Computed values

Formula & Space group & Theory & Result & measured \\
\hline
RaCd2As2 & P-3m1 & HSEsol & theoretical E$_{g}$ (direct) 0.68 eV; theoretical E$_{g}$^SOC 0.55 eV; calculated density 7.19 g/cm3; energy relative to competing phases -88 meV atom⁻¹ & - \\
paraelectric SbSI & Pnma & HSE06 & theoretical E$_{g}$ (direct) 2.31 eV & smallest direct gap = 1.88 eV (paraelectric, along c, 298 K, E parallel to c, absorption edge) \\
monoclinic GeS$_{3}$Sn & P2$_{1}$/c & HSE06 & theoretical E$_{g}$ (direct) 2.34 eV & band gap = 2.23 eV \\
tetragonal BrCu$_{2}$GaS$_{2}$ & I-4m2 & HSE06 & theoretical E$_{g}$ (direct) 1.67 eV & - \\
tetragonal bismuth oxide bromide & P4/nmm & PBE & theoretical E$_{g}$ (direct) 2.71 eV & smallest direct gap = 3.0 eV (293 K, optical absorption) \\
K3SbS4 & I-43m & HSE06 & theoretical E$_{g}$ (direct) 3.61 eV; calculated density 2.55 g/cm3 & - \\
Li2NiIO6 & R3 & r2SCAN+U & theoretical E$_{g}$ (direct) 1.06 eV & - \\
orthorhombic CdNa$_{2}$S$_{4}$Si & Pmn2$_{1}$ & HSE06 & theoretical E$_{g}$ (direct) 3.21 eV & - \\